Calculated properties

W<sub>3</sub>CuY<sub>4</sub>Ba<sub>8</sub>O<sub>24</sub> (I4/mmm) by r²SCAN+U+rVV10 -> maximum local magnetic moment 0.71 Bohr magnetons, magnetization 0.00 T, lowest energy among non-FM spin configurations, referenced to FM -8 meV per magnetic atom
Al<sub>2</sub>CoFe<sub>4</sub> (R-3m) by r2SCAN meta-GGA -> maximum local magnetic moment 2.69 Bohr magnetons, magnetization 1.50 T, absolute value of the spin polarization at E<sub>F</sub> 32 %, lowest energy among non-FM spin configurations, referenced to FM 78 meV per magnetic atom
VMo2O6 (P42/mnm) by HSE06 hybrid DFT -> maximum local magnetic moment 1.44 Bohr magnetons, magnetization 0.00 T, lowest energy among non-FM spin configurations, referenced to FM -11 meV per magnetic atom
V<sub>4</sub>SrO<sub>8</sub> (C2/m) by r²SCAN+U (remark: the magnetic order is undecided) -> maximum local magnetic moment 1.43 Bohr magnetons, magnetization 0.39 T, lowest energy among non-FM spin configurations, referenced to FM 0.0 meV per magnetic atom
CaFe2O4-type Gd<sub>2</sub>BaO<sub>4</sub> by HSE06 hybrid DFT -> maximum local magnetic moment 6.87 Bohr magnetons, magnetization 0.00 T, lowest energy among non-FM spin configurations, referenced to FM -2 meV per magnetic atom
Mn<sub>2</sub>La<sub>2</sub>O<sub>3</sub>S<sub>2</sub> (I4/mmm) by r2SCAN meta-GGA -> maximum local magnetic moment 3.90 Bohr magnetons, magnetization 0.00 T, lowest energy among non-FM spin configurations, referenced to FM -178 meV per magnetic atom
cobalt blue (Al<sub>2</sub>CoO<sub>4</sub>) by r²SCAN+U -> maximum local magnetic moment 2.50 Bohr magnetons, magnetization 0.00 T, lowest energy among non-FM spin configurations, referenced to FM -11 meV per magnetic atom [lab value: ordered moment = 1.9 μB (spinel, for Co, collinear, along [001])]
GaNi<sub>6</sub>Si (P4/mmm) by r2SCAN meta-GGA -> maximum local magnetic moment 0.27 Bohr magnetons, magnetization 0.17 T, absolute value of the spin polarization at E<sub>F</sub> 74 %, lowest energy among non-FM spin configurations, referenced to FM 13 meV per magnetic atom
BaCaFe4O7 (Cc) by r²SCAN+U -> maximum local magnetic moment 3.70 Bohr magnetons, magnetization 0.00 T, lowest energy among non-FM spin configurations, referenced to FM -121 meV per magnetic atom
Ca3Mo2O7 (Cmc21) by HSE06 hybrid DFT -> maximum local magnetic moment 0.98 Bohr magnetons, magnetization 0.00 T, lowest energy among non-FM spin configurations, referenced to FM -81 meV per magnetic atom
HgCrO<sub>5</sub>P (C2/c) by r²SCAN+U -> maximum local magnetic moment 2.37 Bohr magnetons, magnetization 0.00 T, lowest energy among non-FM spin configurations, referenced to FM -22 meV per magnetic atom
MnTi (Pm-3m) by r2SCAN meta-GGA (remark: the magnetic order is undecided) -> maximum local magnetic moment 2.53 Bohr magnetons, magnetization 0.40 T, absolute value of the spin polarization at E<sub>F</sub> 76 %, lowest energy among non-FM spin configurations, referenced to FM 1 meV per magnetic atom
Fe2Co2Al7 (R-3m) by r2SCAN meta-GGA -> maximum local magnetic moment 2.06 Bohr magnetons, magnetization 0.00 T, absolute value of the spin polarization at E<sub>F</sub> 0.00 %, lowest energy among non-FM spin configurations, referenced to FM -17 meV per magnetic atom
Ru<sub>3</sub>Co (P-6m2) by r2SCAN meta-GGA -> maximum local magnetic moment 1.82 Bohr magnetons, magnetization 0.37 T, absolute value of the spin polarization at E<sub>F</sub> 15 %, lowest energy among non-FM spin configurations, referenced to FM 22 meV per magnetic atom
RuInBa<sub>2</sub>O<sub>6</sub> (P-3m1) by r2SCAN meta-GGA (remark: the magnetic order is undecided) -> maximum local magnetic moment 1.59 Bohr magnetons, magnetization 0.00 T, lowest energy among non-FM spin configurations, referenced to FM -22 meV per magnetic atom
Rh<sub>6</sub>FeB<sub>3</sub> (Cmc2<sub>1</sub>) by r2SCAN meta-GGA -> maximum local magnetic moment 3.10 Bohr magnetons, magnetization 0.50 T, absolute value of the spin polarization at E<sub>F</sub> 22 %, lowest energy among non-FM spin configurations, referenced to FM 12.9 meV per magnetic atom [lab value: Rh6FeB3 (alloy, P63mc): saturation moment per atom = 0.36 μB (magnetisation measurement)]